DFT results

Compound & Symmetry & Case & Method & Remark & Result & measured \\
\hline
CoNi2Al2 & I4/mmm & - & r2SCAN & - & density of states within about 0.2 eV of the Fermi level 0.500 states/eV per atom & - \\
CdHgS$_3$Zn & P3m1, no. 156 & ε$_{biax}$ = -1.2% in the (0001) plane & PBEsol & - & lattice constant a 3.967 Å; lattice constant c 10.02 Å; density 5.767 g/cm³; mean distance to the nearest neighbour 2.415 Å; shortest distance from Cd to its first shell of neighbours 2.493 Å; longest distance from Cd to its first shell of neighbours 2.515 Å & - \\
Cs$_2$Te$_3$ & Cmc2$_1$, no. 36 & - & GLLB-SC & - & calculated band gap 1.3 eV & - \\
fluorite cadmium fluoride & Fm$\bar{3}$m, no. 225 & - & LDA & without LO-TO splitting & highest zone-center phonon 322 cm⁻¹ & highest zone-centre phonon = 315 cm⁻¹ (300 K, Raman scattering) \\
potassium aluminum molybdate & P$\bar{3}$m1, no. 164 & pressure: 1.5 GPa & PBE & - & calculated band gap 3.9 eV & - \\
CrMoO$_6$ & P4/mbm, no. 127 & - & PBEsol & - & volume 12 Å³ per atom & - \\
Ga$_2$La & P6/mmm, no. 191 & - & MACE-MPA-0 (machine-learned potential) & - & elastic constant C44 50.58 GPa; Poisson's ratio (Hill average) 0.190; longitudinal speed of sound in a polycrystal 4.484 km/s; transverse speed of sound in a polycrystal 2.775 km/s; elastic Debye temperature 315.0 K & - \\
Cd2 F6 K1 Rb1 & Fm$\bar{3}$m, no. 225 & keeping the RbKZn$_2$F$_6$ lattice & PBEsol & - & calculated band gap 2.9 eV & - \\
Heusler Co$_2$FeSi & - & - & r2SCAN & without LO-TO splitting & highest zone-center phonon 333 cm⁻¹ & - \\
Ag$_4$Na$_4$SSe$_2$Te & I4mm, no. 107 & - & LDA & doubtful: the gap is so narrow that the bands may be crossed or inverted & calculated smallest direct gap 0.068 eV & - \\
ZrSiC2 & R3m & - & PBEsol & doubtful & static dielectric constant 21 & - \\
cadmium selenide & P6$_3$/mmc, no. 194 & - & SevenNet-0 (machine-learned potential) & doubtful: it includes the strain energy of another functional's geometry & energy relative to the rocksalt structure 28.42 meV/atom & - \\
Cd$_2$Cl$_6$Zn & - & freestanding sheet, strained +2.4% along both in-plane axes & LDA & - & electron affinity 4.0 eV & - \\
CrF$_7$K$_3$ & P4/mbm, no. 127 & ferromagnetic order & HSE06 & - & magnetic moment 0.2 μB per atom & - \\
GeSi$_7$ & R3, no. 146 & (0001) plane strained biaxially by +2.4%, remaining dimensions unchanged & Tersoff (force field) & - & energy relative to the unstrained cell 13.46 meV/atom; mean in-plane stress, positive in tension 4.586 GPa & - \\
MgFe6Ge6 & P6/mmm & - & PBE & - & magnetic moment 0.0 μB per atom & - \\
barium sulfite & P2$_1$/m, no. 11 & - & PBEsol & - & lowest optical phonon at the zone centre (negative if imaginary) 76.89 cm⁻¹ & - \\
H$_2$KNaTe$_2$ & Pm, no. 6 & - & PBE & - & electron effective mass 0.31 electron masses & - \\
TiSn2S5Se & P3m1 & - & PBE+D3(BJ) & - & elastic constant C44 12.30 GPa & - \\
Cu$_3$NiPt$_2$ & P$\bar{3}$m1, no. 164 & ε$_{biax}$ = -2% in the (0001) plane & PBE & - & lattice constant a 2.638 Å; lattice constant c 12.94 Å; density 13.62 g/cm³; mean distance to the nearest neighbour 2.594 Å; shortest distance from Ni to its first shell of neighbours 2.638 Å; longest distance from Ni to its first shell of neighbours 2.664 Å & - \\
rhombohedral antimony & - & - & PBEsol & without LO-TO splitting & highest zone-center phonon 140 cm⁻¹ & highest zone-centre phonon = 149.2 cm⁻¹ (rhombohedral beta-phase (grey arsenic type), Raman spectroscopy) \\
GaInP$_2$ & P3m1, no. 156 & pressure: 6 GPa & PBE & - & calculated smallest direct gap 0.832 eV & Ga0.5In0.5P (alloy, F-43m) at ambient pressure: band gap = 1.9 eV (298 K, direct, random alloy (disordered Ga/In)) \\
Zn5S2SeTe2 & Imm2 & - & PBE & - & volume 24 Å³ per atom & - \\
CaHf$_2$O$_6$Sr & P4mm, no. 99 & - & r2SCAN+rVV10 & doubtful: it includes the strain energy of another functional's geometry & formation energy -3.7 eV per atom & - \\
SSeTi & P$\bar{3}$m1, no. 164 & - & HSEsol & - & calculated band gap 0.0 eV & - \\
manganese(II) chloride & C2/m, no. 12 & ε$_{biax}$ = -1% in the (001) plane & LDA & - & volume 20 Å³ per atom & - \\
quartz-type gallium arsenate & - & - & WC & - & calculated smallest direct gap 3.049 eV & - \\
N$_2$PdTi & P6$_3$/mmc, no. 194 & - & PBEsol & - & density 7.442 g/cm³; mean distance to the nearest neighbour 2.122 Å; lattice constant a 3.021 Å; lattice constant c 10.29 Å; mean distance from the Pd site to its 6 nearest neighbours 2.271 Å & - \\
tetragonal zirconia & - & - & PBEsol & - & lowest optical phonon at the zone centre (negative if imaginary) 117.5 cm⁻¹; mean electronic relative permittivity 5.594; long-wavelength refractive index (mean over directions) 2.365; birefringence (extraordinary less ordinary index) -0.128 & electronic permittivity = 4.9 (tetragonal, average over directions); ZrO2 (phase not stated): size of the birefringence = 0.07; ZrO2 (tetragonal, P42/nmc): refractive index = 2.05 (film, visible region, approximate) \\
Sn4C3Ge & P3m1 & -0.75% uniaxial strain along [0001] & rev-vdW-DF2 & - & lattice constant a 3.731 Å; lattice constant c 12.60 Å; density 6.379 g/cm³; mean distance to the nearest neighbour 2.254 Å; shortest distance from Ge to its first shell of neighbours 2.527 Å; longest distance from Ge to its first shell of neighbours 2.648 Å & - \\
CSi$_2$Sn & Pmm2, no. 25 & pressure: 2.5 GPa & optB88-vdW & - & volume 17 Å³ per atom & - \\
RuTe2 & Pa-3 & - & PBE & - & shear modulus (Hill average) 76.81 GPa; Young's modulus (Hill average) 188.0 GPa; elastic constant C11 245.0 GPa; elastic constant C12 47.48 GPa; elastic constant C44 64.87 GPa; Poisson's ratio (Hill average) 0.224 & - \\